First-principles data

chalcopyrite CuInSe2 (space group I-42d); RPBE; unit-cell parameter a: 5.946 Å; unit cell dimension c: 11.964 Å; vs lab value: a = 5.789, c = 11.612 Å (chalcopyrite, 298 K)
wurtzite InN (space group P63mc); DFT-PBEsol; formation enthalpy: 0.0 eV per atom; vs lab value: formation enthalpy = -17 kJ/mol (298 K, Barin thermochemical tables)
BiCuOSe (space group P4/nmm); BLYP; volume: 19 Å³/atom
Cr3Si-type Mo3Al; hybrid DFT (HSE06); formation enthalpy: -0.2 eV per atom
α-VIr; r²SCAN+D4; volume: 13 Å³/atom; vs lab value: volume = 13.67 Å³/atom (diffraction)
Ca2N (space group No. 166); r²SCAN+D3, Reuss's bound, as under hydrostatic pressure; compression modulus: 36 GPa; vs lab value: bulk modulus = 45 GPa (synchrotron powder XRD in a diamond-anvil cell at room temperature)
monoclinic GaTe (space group No. 12), structure from r2SCAN with the rVV10 vdW correction; r²SCAN+rVV10 with independent particles and HSE06's gap, where absorption reaches 1 per μm; theoretical optical bandgap: 1.98 eV; vs lab value: band gap = 1.66 eV (298 K)
W5B21 (space group No. 176); PBEsol, Reuss's bound at 300 K, on the crystal relaxed again in that; compression modulus: 284 GPa
rock-salt NdN; BLYP (remark: 4f levels left out); theoretical band-gap energy: 0.0 eV
spinel Co3O4; revPBE; formation enthalpy: -0.9 eV per atom; vs lab value: formation enthalpy = -210 kcal/mol (spinel, 298 K)
hematite (Fe2O3); PBE+U (remark: in its own antiferromagnetic order); net magnetization: 0.0 Bohr magnetons per atom; vs lab value: saturation moment per atom = 0.002 μB (α (hematite), in a saturating field, along perpendicular to [111], weak ferromagnetic moment of canted antiferromagnet)
corundum-type Mg4Ta2O9, at the r2SCAN geometry; hybrid DFT (HSE06); theoretical band-gap energy: 6.0 eV
MnWO4 (space group No. 13); B3LYP; highest zone-center phonon frequency with LO-TO splitting: 886 cm⁻¹
Na2Ti3O7 (space group No. 11); MACE-MPA-0 (a learned potential that was trained on PBE), at its own relaxed structure and not DFT's; formation enthalpy: -2.7 eV per atom; vs lab value: formation enthalpy = -3482 kJ/mol (298 K, Kubaschewski's thermochemical tables)
Tl3TaS4 (space group No. 217); DFT-PBEsol; volume: 27 Å³/atom; vs lab value: volume = 28.20 Å³/atom (diffraction)
KPb2Cl5 (space group No. 14); r²SCAN-L (remark: it relaxed far from the starting structure); unit-cell parameter a: 8.843 Å; b lattice parameter: 7.962 Å; unit cell dimension c: 12.548 Å; lattice parameter β: 89.99 deg
tetragonal LaC2 (space group I4/mmm); revPBE; formation enthalpy: -0.2 eV per atom; vs lab value: formation enthalpy = -17 kcal/mol (298 K)
Sr2SnS3F2 (space group No. 62), at the r2SCAN geometry; DD-r²SCANH with spin-orbit coupling; theoretical E_g (direct): 4.06 eV
LiGaO2 (space group No. 33), at the r2SCAN geometry; r²SCAN with independent particles and HSE06's gap; optical dielectric constant: 2.96; vs lab value: electronic permittivity = 3.017 (along c, ellipsometry)
perovskite NaMnF3; revPBE+D3; unit-cell parameter a: 5.823 Å; b lattice parameter: 8.095 Å; unit cell dimension c: 5.599 Å; vs lab value: a = 5.747, b = 8.004, c = 5.548 Å (diffraction, on the paper's own axes)
Pd2Al (space group Pnma); optB88-vdW; volume: 15 Å³/atom
C14 YOs2 (space group No. 194); DFT (r2SCAN); unit-cell parameter a: 5.273 Å; unit cell dimension c: 8.906 Å; vs lab value: a = 5.307, c = 8.79 Å (hexagonal Laves C14, MgZn2-type, 300 K, powder XRD)
trigonal Te, structure from r2SCAN with the rVV10 vdW correction; PBE0; theoretical E_g (direct): 1.20 eV; vs lab value: band gap = 0.33 eV (298 K)
xenotime YPO4; optB86b-vdW; unit-cell parameter a: 6.907 Å; unit cell dimension c: 6.042 Å; vs lab value: a = 6.878, c = 6.036 Å (xenotime)